Computed values

Within rVV10, BrClGe in Pmn2$_1$ is found to have a minimum optical phonon frequency ω$_{min}$ at the Γ point (imaginary modes negative) of 36.77 cm⁻¹.
IInO$_6$Sr in P312 was studied in PET-MAD-S 1.6 (machine-learned potential), where its minimum optical phonon frequency ω$_{min}$ at the Γ point (imaginary modes negative) equals 85.54 cm⁻¹.
Within PET-MAD-S 1.6+D3(BJ) (machine-learned potential), LiRhSe2 in R3m is found to have a minimum optical phonon frequency ω$_{min}$ at the Γ point (imaginary modes negative) of 151.2 cm⁻¹.
Within HSEsol, Au$_2$Ge$_2$Y in I4/mmm (at 3 GPa) is found to have a minimum optical phonon frequency ω$_{min}$ at the Γ point (imaginary modes negative) of 44.53 cm⁻¹.
Within DFT-r2SCAN, ω-Fe in P6/mmm is found to have a minimum optical phonon frequency ω$_{min}$ at the Γ point (imaginary modes negative) of -128.2 cm⁻¹.
Sb3S2 in I4/mmm was studied in r2SCAN+rVV10, where its minimum optical phonon frequency ω$_{min}$ at the Γ point (imaginary modes negative) equals -98.24 cm⁻¹.
S$_3$Sn$_2$Sr in P$\bar{3}$m1 was studied in DFT-PBEsol, where its minimum optical phonon frequency ω$_{min}$ at the Γ point (imaginary modes negative) equals 42.17 cm⁻¹.
Within DFT-HSE06, Ni$_5$Ta in Cmmm is found to have a minimum optical phonon frequency ω$_{min}$ at the Γ point (imaginary modes negative) of 141.7 cm⁻¹.
Within DFT-PBEsol, Ba2Au in P-3m1 is found to have a minimum optical phonon frequency ω$_{min}$ at the Γ point (imaginary modes negative) of 61.80 cm⁻¹.
hexagonal GePd$_2$ was studied in DFT-PBEsol, where its minimum optical phonon frequency ω$_{min}$ at the Γ point (imaginary modes negative) equals 61.35 cm⁻¹.
Within DFT-PBEsol, MgPbPAs in I212121 is found to have a minimum optical phonon frequency ω$_{min}$ at the Γ point (imaginary modes negative) of 48.96 cm⁻¹.
InNb$_5$ in P4/mmm (+1.2% biaxial strain in the (001) plane) was studied in DFT-PBEsol, where its minimum optical phonon frequency ω$_{min}$ at the Γ point (imaginary modes negative) equals 90.98 cm⁻¹.
Within rVV10, NaSnBr3 in Cmc21 (+1.5% biaxial strain in the (010) plane, other dimensions held) is found to have a minimum optical phonon frequency ω$_{min}$ at the Γ point (imaginary modes negative) of 26.86 cm⁻¹.
NiPtSi in P4/nmm was studied in DFT-PBEsol, where its minimum optical phonon frequency ω$_{min}$ at the Γ point (imaginary modes negative) equals 98.05 cm⁻¹, its ρ$_{ab}$ (phonon-limited, 300 K) equals 9.395 μΩ-cm, its e-ph resistivity at room temperature (I ∥ c) equals 11.98 μΩ-cm, its λ$_e$-ph equals 0.110 and its electronic mean free path at room temperature equals 29.68 nm. When NiPtSi (P-62m) is measured, the resistivity is 273 μΩ cm (polycrystal, 300 K, four-probe).
Within DFT-PBEsol, ordered HgSe$_{0.8}$Te$_{0.2}$ in R3m (-1.2% uniaxial strain along [0001]) is found to have a minimum optical phonon frequency ω$_{min}$ at the Γ point (imaginary modes negative) of 15.32 cm⁻¹.
Within DFT-PBEsol, CoN$_2$Ti$_4$Zn in Amm2 (-2.4% biaxial strain in the (010) plane) is found to have a minimum optical phonon frequency ω$_{min}$ at the Γ point (imaginary modes negative) of 31.53 cm⁻¹.